First-principles data

- rhombohedral Nb$_3$MoS$_8$ [R3m, rhombohedral]: MACE-MPA-0 (machine-learned potential) (remark: doubtful: it includes the strain energy of another functional's geometry) energy of formation -0.96 eV/atom
- Ti3MoAl8 [Imm2]: PET-OMat-S (machine-learned potential) shear modulus (Hill average) 62.77 GPa, Young's modulus (Hill average) 158.7 GPa, Poisson's ratio (Hill average) 0.264, longitudinal speed of sound in a polycrystal 6.995 km/s, transverse speed of sound in a polycrystal 3.959 km/s, elastic Debye temperature 523.1 K
- orthorhombic Ag$_5$PS$_4$Cl$_2$ [Amm2, orthorhombic]: DFT-PBEsol volume 20.5 Å³/atom; vs lab value: volume = 21.53 Å³/atom (diffraction)
- stannite-type CFTSe, uniaxial strain ε = -0.5% along [110]: DFT-PBEsol density of states within about 0.2 eV of the Fermi level 0.455 states/eV per atom, spin polarisation near the Fermi level -44.84 %, largest spin moment on one atom 2.978 μB, energy relative to the unstrained cell 0.120 meV/atom, uniaxial stress, positive in tension -0.301 GPa
- orthorhombic ZrVO$_4$ [Pmc2$_1$, orthorhombic]: DFT-PBEsol volume 17.4 Å³/atom
- tetragonal SnCuPF [P4/mmm, tetragonal], [001]–[100] shear strain: +4.5%: DFT-PBE density of states within about 0.2 eV of the Fermi level 0.151 states/eV per atom, mean Fermi velocity 11.76 10⁵ m/s, energy relative to the unstrained cell 2.339 meV/atom, shear stress 0.932 GPa
- hexagonal Hf$_3$Si$_3$N$_8$ [P-6, hexagonal]: DFT-PBEsol (remark: doubtful) hole mass (harmonic mean over directions) 4.372 m_e
- Ba2TiPbO6 [P4/mmm]: SevenNet-l3i5 (machine-learned potential) shear modulus (Hill average) 76.55 GPa, Young's modulus (Hill average) 189.3 GPa, elastic constant C11 223.8 GPa, elastic constant C12 71.23 GPa, elastic constant C13 65.66 GPa, elastic constant C33 225.5 GPa
- InAl3O6 [R3]: DFT-PBEsol (remark: without LO-TO splitting) top optical phonon 702 cm-1
- Al2GaInSb4 [Cm]: DFT-PBE mean distance from the Sb site to its 4 nearest neighbours 2.741 Å
- rhombohedral lithium bifluoride [R-3m, rhombohedral]: HSE06@PBE calculated band gap 10.27 eV
- PtPdSi2 [Pmn21], -1% biaxial strain in the (010) plane: DFT (LDA) density of states within about 0.2 eV of the Fermi level 0.249 states/eV per atom, energy relative to the unstrained cell 2.590 meV/atom, mean in-plane stress, positive in tension -2.890 GPa
- HO [P41212]: DFT (LDA) elastic constant C13 18.29 GPa, elastic constant C33 53.91 GPa, elastic constant C44 19.61 GPa, Poisson's ratio (Hill average) 0.229
- orthorhombic copper cobalt tin selenide [Fmm2, orthorhombic], [100]–[010] shear strain: +2.25%: DFT (LDA) mean distance to the nearest neighbour 2.329 Å, shortest distance from Cu to its first shell of neighbours 2.351 Å, longest distance from Cu to its first shell of neighbours 2.355 Å
- tetragonal lanthanum oxychloride [P4/nmm, tetragonal]: WC calculated band gap 3.99 eV
- hexagonal indium monotelluride [P6$_3$/mmc, hexagonal], uniaxial strain ε = -0.75% along [11-20]: PBE0 calculated smallest direct gap 1.578 eV; vs lab value: InTe (P63/mmc): band gap = 2.1 eV (film, 1 layer, scanning tunnelling spectroscopy)
- rhombohedral CdSnF$_6$ [R-3, rhombohedral]: DFT-PBE volume 17.0 Å³/atom; vs lab value: volume = 15.06 Å³/atom (diffraction)
- tetragonal Pt$_4$AgCuIn$_2$ [P4/mmm, tetragonal], uniaxial [110] strain of -4.5%, laterally clamped: DFT-PBEsol density of states within about 0.2 eV of the Fermi level 0.231 states/eV per atom
- Zn4SSe3 [P-6m2]: DFT-r2SCAN (remark: doubtful: two programs disagree under PBEsol) lattice constant c 12.72 Å
- 2H-LiNbS2 [P63/mmc], at 4 GPa: GW (G0W0 from PBE) calculated smallest direct gap 1.980 eV
- trigonal ordered Mg$_{0.5}$Cd$_{0.5}$Se [P3m1, trigonal], with the lattice vectors of MgCdS$_2$: DFT (LDA) (remark: without LO-TO splitting) top optical phonon 361 cm-1
- cadmium oxide, 2D sheet, biaxial strain ε$_∥$ = -2.4%: PBE+D3(BJ) ionization energy 3.60 eV
- cubic Zr$_6$NiZn [Pm-3, cubic], uniaxial [111] strain of +1.6%, laterally clamped: PET-MAD-S 1.6 (machine-learned potential) energy relative to the unstrained cell 2.212 meV/atom, uniaxial stress, positive in tension 2.163 GPa
- trigonal LiAgB$_2$C$_2$ [P-3m1, trigonal]: vdW-DF-cx density of states within about 0.2 eV of the Fermi level 0.097 states/eV per atom
- Sb2Te3, sheet, +1.5% biaxial strain in its plane: DFT-PBE electron affinity 4.56 eV
- monoclinic BiSb$_3$S$_6$ [Cm, monoclinic]: PBE+D3(BJ) mean distance from the S site to its first shell of neighbours 2.790 Å
- trigonal ordered SnS$_{1.5}$Se$_{0.5}$ [P3m1, trigonal], (0001)-plane biaxial strain: +2%: PBE0@PBE calculated smallest direct gap 2.435 eV
- rhombohedral SbScSe$_2$Te [R3m, rhombohedral]: r2SCAN+D3(BJ) volume 27.1 Å³/atom
- Zr4Hf3N7 [C2/m], +3% biaxial strain in the (001) plane, other dimensions held: DFT-PBEsol density of states within about 0.4 eV of the Fermi level 0.315 states/eV per atom, energy relative to the unstrained cell 38.83 meV/atom, mean in-plane stress, positive in tension 16.91 GPa
- monoclinic TaPtS$_4$ [P2/m, monoclinic]: PET-MAD-S 1.6 (machine-learned potential) (remark: doubtful: it includes the strain energy of another functional's geometry) energy of formation -0.76 eV/atom
- BiScSTe$_2$, 2D sheet, biaxial strain ε$_∥$ = +3%: DFT-PBEsol (remark: doubtful) electron affinity 5.23 eV
- monoclinic Cd$_6$Se$_5$Te [Cm, monoclinic]: DFT (LDA) lattice constant a 22.35 Å, lattice constant b 4.310 Å, lattice constant c 7.039 Å, density 5.863 g/cm³, mean distance to the nearest neighbour 2.620 Å, β of the conventional cell 90.03 °